LAK run on VRu2Si in Fm-3m, at 7.5 gigapascals (remark: not the ground state) finished: volume = 12.9 Å³/atom
rigid-ion Morse (force field) run on Sn3GeO8 in Cmmm finished: volume = 11.3 Å³/atom
r²SCAN run on Ta3Ru in Pm-3n finished: volume = 16.9 Å³/atom
GAM run on Co3Pd in Immm finished: volume = 12.5 Å³/atom
r²SCAN run on orthorhombic lanthanum lutetium oxide, under uniaxial strain of -2% in the [100] direction finished: volume = 14.5 Å³/atom
PBEsol+D3 run on SrMg2AsP in P-3m1, 2 + 2 superlattice finished: volume = 23.4 Å³/atom
PBEsol+D3 run on AgBiF4 in I41/amd, under biaxial strain of +2.4% in the (001) plane finished: volume = 15.4 Å³/atom
r²SCAN run on MnP-type nickel germanide, under uniaxial strain of -3% in the [010] direction finished: volume = 13.2 Å³/atom; vs observed: unstrained NiGe (Pnma): volume = 13.40 Å³/atom (diffraction)
BEEF-vdW run on Na2BaO2 in P-3m1 finished: volume = 17.6 Å³/atom
MS-B86bl run on VSb2 in I4/mcm finished: volume = 19.8 Å³/atom; vs observed: volume = 20.18 Å³/atom (293 K, diffraction)
r2SCAN+SOC run on WNb in P21/m finished: volume = 16.8 Å³/atom
PET-OMAD-S (machine-learned potential) run on scandium monosulfide in P-6m2 finished: volume = 17.4 Å³/atom; vs observed: ScS (Fm-3m): volume = 17.23 Å³/atom (diffraction)
rVV10 run on La4TeSe3At4 in Cm finished: volume = 40.4 Å³/atom
MACE-MPA-0 (machine-learned potential) run on SrCaLa2Cu in P4/mmm finished: volume = 38.1 Å³/atom
HSE06+D3(BJ) run on SrCdAsI in R-3m, +2% biaxial strain in the (0001) plane finished: volume = 31.5 Å³/atom
HSE06 run on LuMoO4Br in P-1, under uniaxial strain of -0.8% in the [001] direction finished: volume = 17.3 Å³/atom